| compound | symmetry | system | functional | remark | result | observed |
|---|---|---|---|---|---|---|
| BiSbTe3 | P21/m | +1% biaxial strain in the (001) plane, other dimensions held | PBE+D3(BJ) | - | mean distance to the nearest neighbour 3.033 Å; shortest distance from Te to its first shell of neighbours 2.948 Å; longest distance from Te to its first shell of neighbours 3.242 Å | - |
| CoAgZn2 | P4/mmm | - | PW91 | - | mean Fermi velocity 4.678 10⁵ m/s | - |
| ordered RuGe0.25Si0.75 | R3 | biaxially strained by +1.2% in the (11-20) plane | GGA-PBEsol | without LO-TO splitting | top optical phonon 435 cm⁻¹ | - |
| VNbCSi | R3m | - | GGA-PBE | - | volume 13.0 Å³ per atom | - |
| ordered Ga0.25Al0.75N | P-43m | - | DFT-LDA | - | energy of formation -1.53 eV per atom | - |
| ZnGeCSe | I212121 | P = 5 GPa | GGA-PBE | - | computed band gap 0.00 eV | - |
| YScGaN3 | I4mm | - | PET-OMAD-S (machine-learned potential) | - | energy of formation -1.25 eV per atom | - |
| 1T-platinum diselenide | P-3m1 | - | DFT-LDA | doubtful: it relaxed to a cell whose proportions differ from the given one's by over 8% | density of states within about 0.2 eV of the Fermi level 0.280 states/eV per atom; mean Fermi velocity 4.788 10⁵ m/s | - |
| GaAlO3 | R32 | - | HSE06@PBE | - | computed band gap 5.85 eV | GaAlO3 (alloy, R-3c): band gap = 6.45 eV (film, XPS energy-loss onset) |
| Ge2SSe | - | sheet | HSE | - | ionization potential 4.48 eV | - |
| CaYAsS | P4/mmm | - | r²SCAN | - | volume 24.0 Å³ per atom | - |
| iron(II) bromide | - | 2D sheet, isotropic in-plane strain of +1% | GGA-PBEsol | - | density of states within about 0.2 eV of the Fermi level 0.894 states/eV per atom; spin polarisation near the Fermi level -100 %; largest spin moment on one atom 3.456 μB; energy relative to the unstrained cell 1.077 meV/atom; mean in-plane stress, positive in tension 0.491 N/m | - |
| ordered Mg0.25Zn0.75O | R3m | -2% [1-100] uniaxial strain | GGA-PBEsol | - | volume 11.8 Å³ per atom | - |
| CuAlF4 | Cmmm | P = 2 GPa | HSE | - | computed band gap 2.92 eV | - |
| NbMoO4 | C2/m | biaxially strained by -2.4% in the (010) plane | r²SCAN | - | lattice constant a 9.097 Å; lattice constant b 4.018 Å; lattice constant c 7.817 Å; density 6.407 g/cm³; mean distance to the nearest neighbour 1.954 Å; shortest distance from Nb to its first shell of neighbours 1.902 Å | - |
| ordered In0.5Ga1.5O3 | Cm | biaxially strained by +3.6% in the (100) plane | vdW-DF-C09 | - | computed smallest direct gap 1.215 eV | In0.5Ga1.5O3 (alloy, monoclinic beta-Ga2O3 type (dominant), C2/m): band gap = 4.55 eV (film) |